B1 lithium chloride | DFT-PBEsol | isotropic aggregate VP: 5.562 km s⁻¹ | aggregate shear-wave velocity VS: 3.316 km s⁻¹ | elastic Debye temperature θD: 431.8 K; vs experimental value: longitudinal speed of sound = 5.256 km/s (rock salt, 295 K, Hill average of measured single-crystal constants, ultrasonic pulse), transverse speed of sound = 3.06 km/s (at 298 K), Debye temperature = 422 K (calorimetric, low-temperature limit)
wurtzite boron nitride | DFT-PBE | isotropic aggregate VP: 15.97 km s⁻¹ | aggregate shear-wave velocity VS: 10.53 km s⁻¹ | elastic Debye temperature θD: 1892 K; vs experimental value: longitudinal speed of sound = 16000 m/s (wurtzite, orientational average, inelastic X-ray scattering), transverse speed of sound = 11450 m/s (wurtzite, orientational average, inelastic X-ray scattering), Debye temperature = 1460 K (w-BN (wurtzite))